Calculated properties

TASK gives CS2 (carbon bisulfide) [P4_2/mnm] a calculated energy band gap of 3.96 eV.

r²SCAN gives MgLaPtIn3 [Pmma] (-4.5% biaxial strain in the (001) plane) a mean atomic volume of 22.1 Å³ per atom.

When CaH2 (Pnma) is measured, the formation enthalpy is -181.5 kJ/mol (single crystal, 298 K). HSE06 gives CaH2 [P42/mnm] a heat of formation of -0.50 eV per atom.

PBEsol gives ordered Zr0.75Ti0.25Se2 [P-43m] (remark: doubtful: the gap is so narrow that the bands may be inverted) an electron band mass of 0.39 m₀.

As measured, unstrained Ge (P43212) has a volume of 20.45 Å³/atom (diffraction). PBEsol gives Ge [P43212] (+1% biaxial strain in the (001) plane) a mean atomic volume of 20.7 Å³ per atom.

LDA predicts that Ga2CdPtBa [I-4m2] (-2.25% axial strain along [110] at fixed cross-section) has a density of states within about 0.2 eV of the Fermi energy of 0.647 states/eV per atom.

HSE06+D3 gives SnHf4S3Se7 [P3m1] (under uniaxial strain of -1.6% in the [1-100] direction) an average strain perpendicular to the loading direction of 0.245 %.

PET-MAD-S 1.6 (machine-learned potential) gives Cs2SnGeI6 [R3m] (-2% uniaxial strain along [11-20]) (remark: doubtful: the cells may differ in a second way, such as a distortion that only some of them made, so their differences needn't come from the stated change) a mean atomic volume of 45.8 Å³ per atom.

r²SCAN gives CdPbSTe [R3m] ((0001) plane strained biaxially by -3%) an E(ε) − E(0) of 14.69 meV/atom and an avg. in-plane stress (+ = tension) of -2.879 GPa.

optB88-vdW predicts that LiNbRhTl [F-43m] has a directional harmonic mean hole mass ⟨1/mh*⟩⁻¹ of 0.300 m₀, an arithmetic mean of the Voigt and Reuss shear moduli of 49.22 GPa, a Hill Young's modulus EH of 131.8 GPa, a C11 of 175.9 GPa and a C12 of 116.1 GPa.

Measurements on IrMo (Pmma) find a volume of 14.64 Å³/atom (diffraction). LDA predicts that IrMo [R-3m] has a mean atomic volume of 14.3 Å³ per atom.

BEEF-vdW gives ZnLuAlSe4 [I-4] a lowest optical phonon frequency at Γ (imaginary shown as negative) of 61.76 cm^-1.

PBEsol predicts that BiIn2FeO6 [R3] (remark: not the ground state) has a mean atomic volume of 12.9 Å³ per atom.

MACE-MPA-0 (machine-learned potential) gives AuWZr2 [P4/mmm] a lowest optical phonon frequency at Γ (imaginary shown as negative) of 81.77 cm^-1.

PBEsol gives Pt8Rh [I4/mmm] a bulk modulus B0 of 290 GPa.

HSE06 gives ordered Mg0.2Cd0.8O [I4/m] (under uniaxial strain of -2% in the [100] direction) a mean atomic volume of 12.4 Å³ per atom.

PBEsol gives Mg4CdZn2STe6 [Cm] an electron band mass of 0.15 m₀.

PBEsol+DMFT predicts that Sc3Pd2Ag [P4/mmm] has a largest paramagnetic-state d-shell local moment at long times of 0.000 μ_B, a highest instantaneous on-site magnetic moment of the d electrons of 0.739 μ_B and a ratio of the quasiparticle effective mass to the band mass of 1.004.

OFR2 gives Au4Ag4Cd [I4/mmm] (remark: doubtful: it includes the strain energy of another functional's geometry) a heat of formation of -0.09 eV per atom.

LDA predicts that Al5Co2Ta [I4/mmm] (external pressure of 6 GPa) has an optical reflectance for 589 nm light of 55.67 %, a n at 589 nm of 3.677, an extinction coefficient k at 589 nm of 3.362, a n at 193 nm of 1.703 and an extinction coefficient k at 193 nm of 2.586.

LDA predicts that In2AlP3 [C2/m] has a calculated energy band gap of 0.00 eV.

HSE06 predicts that Mo5Sc [C2/m] has a density of states within about 0.2 eV of the Fermi energy of 0.546 states/eV per atom.

r2SCAN+rVV10 gives CdPb2Br6 [P-31m] a lattice constant a of 7.401 Å, a unit-cell edge length c of 6.340 Å, a mass per unit volume of 5.557 g cm⁻³, an average nearest-neighbor distance of 2.858 Å, a shortest Br–X distance (X in the first shell) of 2.808 Å and a maximum first-shell Br–neighbour separation r_max of 3.035 Å.

PBEsol+D3(BJ) gives C22H4F8O2 [P-1] (external pressure of 2 GPa) a calculated energy band gap of 1.55 eV.

r²SCAN predicts that Al3Ga2Sc3P8 [Cmm2] ((001) plane strained biaxially by -0.8%) has a maximum first-shell Al–neighbour separation r_max of 2.380 Å and an out-of-plane strain normal to (001) of 0.909 %.

PET-OMAD-S (machine-learned potential) gives Zn3Cd2S4Te [R3m] a lowest optical phonon frequency at Γ (imaginary shown as negative) of 24.10 cm^-1.

PBEsol gives SnBa3Te4 [Pmm2] a transverse sound velocity vt of the polycrystalline aggregate of 1.683 km s⁻¹ and a θD^el of 163.5 K.

evGW@r2SCAN gives ZnBa3P2O [P4/mmm] a calculated energy band gap of 1.67 eV.

HSE06 predicts that Lu2TaN3O [Immm] has a calculated energy band gap of 1.21 eV.

r²SCAN gives CdMg3RbP3 [Pmm2] a lowest optical phonon frequency at Γ (imaginary shown as negative) of 39.22 cm^-1.

PET-OMat-S (machine-learned potential) gives Pb2Cd3Se3TeS [Cm] a mean atomic volume of 34.2 Å³ per atom.

LDA predicts that Pd2ZrBaSb2 [P-3m1] ((0001) plane strained biaxially by +1.5%) has a density of states within about 0.2 eV of the Fermi energy of 0.508 states/eV per atom.